Simulation summary

crystal  space group  system  functional  remark  result  experiment
Cu2Ga2SeTe3  C2  -3.6% biaxial strain in the (001) plane  r2SCAN+SOC  -  strain energy per atom 21.16 meV per atom; average in-plane stress (σxx + σyy)/2 (tensile > 0) -3.724 GPa  -
Ca2S5O  C2, No. 5  -  DFT (LDA)  -  formation energy from the elements -1.20 eV/atom  -
Na2AgCl3  Immm  +2% biaxial strain in the (001) plane, other dimensions held  PBEsol+D3(BJ)  -  lowest q = 0 optical phonon frequency ν_opt (minus sign if imaginary) 49.44 1/cm  -
Zn4SSe2Te  Pmm2  +2.4% shear strain between [100] and [010]  hybrid DFT (HSE06)  -  theoretical lowest direct bandgap 1.993 eV; strain energy per atom 0.798 meV per atom; tangential stress 0.450 GPa  -
K2Cd2SSe2  C2/m, No. 12  -  PET-OMAD-S (machine-learned potential)  without LO-TO splitting  highest Γ-point phonon frequency 335 1/cm  -
YHf2B6  P6/mmm, No. 191  -  r2SCAN-L  -  V/N 10.5 Å^3/atom  -
Hf2VSe4Te2  P3m1, No. 156  -  rVV10  -  V/N 26.2 Å^3/atom  -
Bi3Sb2Te  P-3m1, No. 164  -  DFT (r2SCAN)  -  V/N 32.6 Å^3/atom  -
ordered Ge0.5Sn0.5SSe  Cm, No. 8  -  GAM  doubtful  hole eff. mass (directional harmonic avg.) 0.628 mₑ  -
Zn3SnSe4  I-42m, No. 121  -  SCAN0  -  V/N 25.7 Å^3/atom  -
CaAg2Te2  P-3m1  -  DFT (LDA)  without LO-TO splitting  highest Γ-point phonon frequency 181 1/cm  -
hcp Pb  P63/mmc  started as hcp  RPA@r2SCAN  doubtful: it includes the strain energy of another functional's geometry  structural energy difference ΔE relative to the fcc phase 25.23 meV per atom  -
ZnO (zinc monoxide)  P63mc, No. 186  -  N12-SX  -  V/N 12.0 Å^3/atom  -
ordered Hf0.5Ti1.5SiC3  P3m1, No. 156  -  OFR2  -  theoretical lowest direct bandgap 0.954 eV  -
tetradymite-type Sb2SeTe2  R-3m  +4.5% shear strain between [1-100] and [0001]  r2SCAN+D3(BJ)  without LO-TO splitting  highest Γ-point phonon frequency 185 1/cm  unstrained Sb2SeTe2 (rhombohedral tetradymite-type, R-3m): highest zone-centre phonon = 168 cm⁻¹ (300 K, polarised micro-Raman)
ZrVSn  I4/mmm  -  hybrid DFT (HSE06)  -  V/N 19.3 Å^3/atom  -